{"compound": "InAl3S4", "space_group": "P63mc", "method": "DD-RSH-CAM", "calculated E_gap [eV]": 2.48}
{"compound": "VPb2I6", "space_group": "C2/m", "system": "lattice fixed to that of VSn2I6", "method": "HSE", "calculated E_gap [eV]": 2.79}
{"compound": "Al5N3As2", "space_group": "R3m", "method": "HISS", "calculated E_gap [eV]": 0.00}
{"compound": "Hf2S", "space_group": "P63/mmc", "method": "HSEsol", "calculated E_gap [eV]": 0.00}
{"compound": "Sc2S", "space_group": "P63/mmc", "system": "lattice fixed to that of Sc2Se", "method": "HSE", "calculated E_gap [eV]": 0.00}
{"compound": "Ru2Rh", "space_group": "P-6m2", "method": "HSEsol", "calculated E_gap [eV]": 0.00}
{"compound": "ZnSiN2", "space_group": "R-3m", "system": "uniaxial strain ∥ [0001]: +1.6%", "method": "HSE06@PBE", "calculated E_gap [eV]": 3.61}
{"compound": "Ti2Ru3Ni", "space_group": "R-3m", "method": "HSE", "calculated E_gap [eV]": 0.00}
{"compound": "CuAgIn4", "space_group": "P4/mmm", "system": "lattice fixed to that of AuAgIn4", "method": "HSE", "calculated E_gap [eV]": 0.00}
{"compound": "3R-MoSe2", "space_group": "R3m", "method": "PBEsol+DMFT", "calculated E_gap [eV]": 0.93, "experimental value": "MoSe2 (3-layer polytype, R3m): optical gap = 1.51 eV (nanostructure, 2 layers, photoluminescence)"}
{"compound": "Ga3AlP4", "space_group": "R3m", "system": "uniaxial strain ∥ [0001]: -0.8%", "method": "HSE", "calculated E_gap [eV]": 2.19}
{"compound": "W3SSe5", "space_group": "P3m1", "system": "lattice fixed to that of Zr3SSe5", "method": "rVV10", "calculated E_gap [eV]": 0.00}